{"formula": "ZrPd₄AuZn₂", "sg": "R3̄m, rhombohedral", "xc": "DFT (PBE)", "lattice constant a [Å]": 4.508, "lattice constant c [Å]": 22.10, "density [g/cm³]": 10.82, "mean distance to the nearest neighbour [Å]": 2.717}
{"formula": "Hf₂P₃I₃", "sg": "Pm, monoclinic", "case": "ε_biax = -1% in the (001) plane", "xc": "PBE+D3(BJ)", "lattice constant a [Å]": 7.774, "lattice constant b [Å]": 3.621, "lattice constant c [Å]": 8.815, "density [g/cm³]": 6.029, "mean distance to the nearest neighbour [Å]": 2.542, "shortest distance from P to its first shell of neighbours [Å]": 2.197}
{"formula": "bismite (bismuth oxide)", "case": "ε_biax = +3% in the (010) plane", "xc": "r2SCAN meta-GGA", "lattice constant a [Å]": 6.057, "lattice constant b [Å]": 7.937, "lattice constant c [Å]": 7.722, "density [g/cm³]": 9.042, "mean distance to the nearest neighbour [Å]": 2.154, "shortest distance from O to its first shell of neighbours [Å]": 2.136, "experimental value": "Bi2O3 (alpha, monoclinic, P21/c): a = 5.849, b = 8.164, c = 7.504 Å (300 K, synchrotron powder XRD, on the paper's own axes); unstrained Bi2O3 (α, P21/c): density = 9.2 g/cm³ (directly measured density)"}
{"formula": "3C-silicon carbide", "sg": "F4̄3m, cubic", "case": "ε_biax = +3% in the (111) plane", "xc": "DFT (PBEsol)", "lattice constant a [Å]": 4.435, "density [g/cm³]": 3.056, "mean distance to the nearest neighbour [Å]": 1.891, "shortest distance from C to its first shell of neighbours [Å]": 1.891, "longest distance from C to its first shell of neighbours [Å]": 1.930, "strain normal to the (111) plane [%]": -0.611, "experimental value": "unstrained SiC (3C, F-43m): a = 4.36 Å (300 K); unstrained SiC (cubic, F-43m): density = 3.2 g/cm³ (298 K)"}